First-principles data

Compound	Symmetry	Case	Theory	Result	experiment
LuS	P6_3/mmc	-	PBEsol	ΔE_f -1.9 eV per atom	LuS (Fm-3m): formation enthalpy -416.6 kJ/mol (powder, 298 K, Knudsen effusion mass spectrometry with Gibbs-Duhem integration)
LiLaI4	Pmc2_1	-	PET-MAD-S 1.6 (machine-learned potential)	mean atomic volume 40 Å^3/atom	-
HgMgS2	P3m1	+1% uniaxial deformation along [0001]	PBE	mean atomic volume 25 Å^3/atom	-
AgBiV4O12	P-1	-1.5% uniaxial deformation along [010]	PBE	mean atomic volume 16 Å^3/atom	-
zinc blende GaAs	-	-	HSE06	calculated band gap 1.4 eV	band gap 1.42 eV (zincblende, 297 K, earlier measurement quoted from literature)
LiNiO2	C2/m	at 10 gigapascals	PBE	density of states within about 0.2 eV of the Fermi energy 0.609 states/eV per atom; mean magnitude of the group velocity on the Fermi surface 1.650 10⁵ m/s; near-E_F spin polarization 100 %; maximum spin magnetic moment on a single atom 0.779 Bohr magnetons	-
PbSiGe2	P3m1	-	PBE	ΔE_f 0.2 eV per atom	-
Sr2Tl2NP	Pmmm	at 1 gigapascals	r2SCAN	mean atomic volume 27 Å^3/atom	-
AlB2-type NbB2	P6/mmm	-	PBEsol	density of states within about 0.2 eV of the Fermi energy 0.330 states/eV per atom; mean magnitude of the group velocity on the Fermi surface 8.349 10⁵ m/s	-
HfTiO4	Cmmm	-	PBEsol+U	structural energy difference relative to the P-4m2 form -65.06 meV/atom	-
HfZrCN	P-6m2	(0001) biaxial strain, ε = -1%	MACE-MPA-0 (machine-learned potential)	mean atomic volume 12 Å^3/atom	-
NiCuAl2	P4/mmm	+2% uniaxial deformation along [001]	revPBE	mean atomic volume 13 Å^3/atom	-